Computed values

PBE+D3 predicts that zinc-blende AlP (F-43m) (at 1.5 GPa) has a calculated minimum vertical band gap of 3.413 eV. As measured, AlP (F-43m) at ambient pressure has a smallest direct gap of 3.56 eV (300 K).
HSEsol gives BeTe (F-43m) (at 0.5 GPa) a calculated minimum vertical band gap of 4.466 eV. In experiments on BeTe (zinc blende, F-43m) at ambient pressure, the smallest direct gap is 4.1 eV (300 K, optical reflection).
PW91 predicts that CaCd2As2 (P-3m1) has a calculated minimum vertical band gap of 0.326 eV.
HSEsol predicts that In2S3 (R-3c) has a calculated minimum vertical band gap of 1.655 eV. Experiment gives In2S3 (β, tetragonal, spinel type, I41/amd) a smallest direct gap of 2.03 eV.
DFT-PBEsol predicts that YNiSb (No. 216) (under 4.5 GPa) has a calculated minimum vertical band gap of 1.337 eV.
HSEsol predicts that cooperite (PtS) (under 12 GPa) has a calculated minimum vertical band gap of 1.553 eV. Experimentally, PtS (P42/mmc) at ambient pressure has an optical gap of 1.4 eV (at an unstated temperature, by diffuse reflectance).
GW (G0W0@PBE) predicts that rocksalt NaBr (under biaxial strain of -1% in the (110) plane) has a calculated minimum vertical band gap of 6.622 eV. Experiment gives unstrained NaBr (Fm-3m) a band gap of 7.1 eV.
DFT-PBEsol gives In2AlP2As (P3m1) a calculated minimum vertical band gap of 0.932 eV.
PBE0 predicts that CdZnTe2 (No. 115) has a calculated minimum vertical band gap of 2.508 eV.
PBE0 gives ScCuS2 (No. 156) a calculated minimum vertical band gap of 3.208 eV. As measured, ScCuS2 (P3m1) has a smallest direct gap of 2.3 eV (optical absorption).
PBE0 gives TiSiC2 (No. 160) (under biaxial strain of -1% in the (0001) plane) a calculated minimum vertical band gap of 2.870 eV.
DFT (LDA) gives KZnAs (P63/mmc) a calculated minimum vertical band gap of 0.483 eV.